DFT results

WZnSi₂ in I4̄m2, tetragonal by hybrid DFT (HSE06) → theoretical energy gap 0.00 eV
CdRhF₆ in P3̄1c, trigonal by hybrid DFT (HSE06) → theoretical energy gap 2.17 eV
In₂CdTe₂ in P2₁/m, monoclinic by N12-SX → theoretical energy gap 0.00 eV
Mg₄SSe₃ in Amm2, orthorhombic by DFT (PBEsol) → theoretical energy gap 2.54 eV
Ba2SnO2S2 in P21/m by HSEsol → theoretical energy gap 3.32 eV
Pb₆SnSTe₆ in R3m, rhombohedral by WC → theoretical energy gap 0.53 eV
Ca₃Ti₂O₇ in I4/mmm, tetragonal by GW (G0W0 from r2SCAN) → theoretical energy gap 3.67 eV [expt.: Ca3Ti2O7 (Cmc21): band gap = 3.94 eV (single crystal, 300 K, optical absorption)]
Li₃GaN₂ in Ia3̄, cubic, (110) in-plane biaxial strain of -3%, no out-of-plane cell relaxation by DD-RSH-CAM+SOC → theoretical energy gap 4.56 eV [expt.: unstrained Li3GaN2 (Ia-3): optical gap = 4.15 eV (optical absorbance)]
CaTeO₃ in P2₁/c, monoclinic, same cell size and shape as SrTeO₃ by hybrid DFT (HSE06) → theoretical energy gap 4.95 eV
CsOsF₆ in R3̄m, rhombohedral by hybrid DFT (HSE06) → theoretical energy gap 3.61 eV
Pd8TeSe in C2, +2% biaxial strain in the (001) plane by HSE03 → theoretical energy gap 0.00 eV
LuCuMgAs₂ in P3m1, trigonal by DFT (PBEsol) → theoretical energy gap 0.19 eV